{"formula": "monoclinic ordered Sn0.5Ge2.5N4", "sg": "Pm", "case": "-1.2% equibiaxial strain in (001)", "xc": "PET-OMat-S (machine-learned potential)", "energy relative to the unstrained cell [meV/atom]": 3.214, "mean in-plane stress, positive in tension [GPa]": -3.191}
{"formula": "2H-gallium monosulfide", "case": "+4.5% biaxial strain parallel to (0001), zero out-of-plane strain", "xc": "PBE+D3", "energy relative to the unstrained cell [meV/atom]": 33.04, "mean in-plane stress, positive in tension [GPa]": 5.003}
{"formula": "romarchite (tin(II) oxide)", "case": "+1.5% equibiaxial strain in (001)", "xc": "PBE+D3(BJ)", "remark": "without LO-TO splitting", "highest zone-center phonon [cm-1]": 425}
{"formula": "SrBiO2I", "sg": "Cmcm", "case": "-1% uniaxial strain along [100]", "measured": "unstrained SrBiO2I (Cmcm): volume = 22.80 Å³/atom (diffraction)", "xc": "PBEsol", "volume [Å³/atom]": 22}
{"formula": "RuNi", "sg": "R-3m", "case": "+2% biaxial strain in the (0001) plane", "xc": "optB88-vdW", "theoretical band gap [eV]": 0.0}
{"formula": "tetragonal LiAuO", "sg": "I4/mmm", "case": "in the unit cell of LiAgO", "xc": "MACE-MPA-0+D3(BJ) (machine-learned potential)", "lowest optical phonon at the zone centre (negative if imaginary) [cm⁻¹]": 56.50}
{"formula": "hexagonal indium(II) telluride (InTe)", "sg": "P63/mmc", "xc": "PET-OMAD-S+D3(BJ) (machine-learned potential)", "elastic constant C44 [GPa]": 11.15}
{"formula": "trigonal ordered Sn0.25Ge1.75C", "sg": "P3m1", "xc": "GFN1-xTB (tight binding)", "density of states within about 0.4 eV of the Fermi level [states/eV per atom]": 0.104}
{"formula": "CdSc2S4", "sg": "I-4", "measured": "CdSc2S4 (spinel, Fd-3m): band gap = 2.3 eV", "xc": "PBE0", "theoretical band gap [eV]": 4.2}
{"formula": "hexagonal carborundum (SiC)", "sg": "P-6m2", "case": "initially P-6m2", "measured": "SiC (β (cubic), F-43m): bulk modulus = 224 GPa", "xc": "rev-vdW-DF2", "bulk modulus [GPa]": 94}
{"formula": "tetragonal ordered Sn0.2Ge0.8Te", "sg": "I4/mmm", "xc": "PBE+SOC", "remark": "doubtful: it includes the strain energy of another functional's geometry", "formation energy [eV/atom]": -0.1}
{"formula": "Ta4MoC5", "sg": "R-3m", "xc": "PBE", "density of states within about 0.2 eV of the Fermi level [states/eV per atom]": 0.359}
{"formula": "Cd2HgZnS4", "sg": "P3m1", "case": "+1.6% biaxial strain in the (0001) plane", "xc": "r²SCAN", "hole mass (harmonic mean over directions) [m_e]": 0.335, "energy relative to the unstrained cell [meV/atom]": 3.366, "mean in-plane stress, positive in tension [GPa]": 1.493}
{"formula": "orthorhombic ordered Ta0.5Nb0.5N", "sg": "Pmmn", "xc": "PET-MAD-S 1.6 (machine-learned potential)", "remark": "without LO-TO splitting", "highest zone-center phonon [cm-1]": 558}
{"formula": "Ga4TeSe2S", "sg": "P3m1", "case": "-3.6% biaxial strain in the (0001) plane", "xc": "RPBE+D3", "energy relative to the unstrained cell [meV/atom]": 23.67, "mean in-plane stress, positive in tension [GPa]": -4.225}
{"formula": "Sc2Ru3Pd3C2", "sg": "P-4m2", "xc": "r²SCAN", "formation energy [eV/atom]": -0.3}